{"compound": "Y2TiWO8", "space_group": "No. 82", "method": "r2SCAN", "volume [Å³/atom]": 12.1}
{"compound": "orthorhombic MnCoSi", "method": "r2SCAN", "lead of parallel spins with both orders on one structure [meV per magnetic atom]": 83.7, "change of the lead of parallel spins for each 1% more volume [meV per magnetic atom]": -2.80, "size of the moments with parallel spins over that in the opposed order": 0.99, "excess volume of parallel spins over the opposed order [%]": -1.53}
{"compound": "TcIr", "space_group": "No. 187", "method": "r2SCAN", "net moment [μB/atom]": 0.00}
{"compound": "α-gallium phosphate", "space_group": "No. 152", "method": "G0W0 with spin-orbit coupling", "calculated band gap [eV]": 8.30, "experiment": "band gap = 7.1 eV"}
{"compound": "Mn3Pd5", "space_group": "Cmmm", "method": "revTPSS", "calculated band gap [eV]": 0.00}
{"compound": "TiTaMo", "space_group": "No. 12", "method": "r2SCAN", "volume [Å³/atom]": 16.7}
{"compound": "V3Zn2N", "space_group": "No. 213", "method": "r2SCAN+DMFT at 600 K with a fixed double counting, paramagnetic", "paramagnet's gap by DMFT [eV]": 0.0, "mass enhancement by DMFT": 1.23, "electronic heat capacity coefficient γ by DMFT, per formula unit [mJ/(mol K²)]": 4.5, "largest instantaneous local moment along one axis by DMFT [μB]": 1.80, "paramagnet's largest lasting local moment along one axis by DMFT [μB]": 0.09}
{"compound": "Co3Ga2Sn2", "space_group": "Immm", "method": "r2SCAN", "bulk modulus [GPa]": 134}